Crystal; Symmetry; System; Functional; Volume [Å³/atom]; lab value
Li2InAs; P63/mmc; at 2 GPa; PBEsol; 20; -
rhombohedral GaAgNi8Zr2; R3m, no. 160; biaxial ε∥ = -2%, (0001) plane; PBE; 13; -
Hg2STe; P3m1; -; PBEsol; 30; -
Y3AlO6; R3; -; PBEsol; 12; -
cubic TiVO3; Pm-3m, no. 221; under an applied pressure of 4 GPa; LDA; 10; -
BaSnZrTiO6; F-43m; -; PBEsol; 13; -
cubic cobalt monogermanide; -; -; SevenNet-0 (machine-learned potential); 13; -
tetragonal ordered Mg0.5Hg0.5S; P-4m2, no. 115; -; PBEsol; 24; -
hexagonal dinickel germanide (Ni2Ge); P63/mmc, no. 194; under an applied pressure of 4.5 GPa; r²SCAN; 11; -
tetragonal Zr2PbCaO6; I-42m, no. 121; -; PBEsol; 13; -
trigonal GeSi14C; P3m1, no. 156; -; PBEsol; 19; -
hcp gold; -; -; r²SCAN; 18; volume 17.77 Å³/atom (diffraction)